formula & space group & measured & theory & result \\
\hline
YP & Fm-3m & volume 22.69 Å³/atom (diffraction) & r²SCAN & cell volume per atom 22.9 Å3/atom \\
TaVN$_{2}$ & Imm2 & - & PET-OMat-S (machine-learned potential) & modulus of rigidity (Hill average) 226.2 GPa; VRH Young's modulus 554.0 GPa; isotropic Poisson ratio (VRH) 0.224; longitudinal sound speed in the polycrystalline material 7.624 km s⁻¹; v$_{t}$ (polycrystal) 4.546 km s⁻¹; elastic-constant Debye temperature T$_{D}$ 698.8 K \\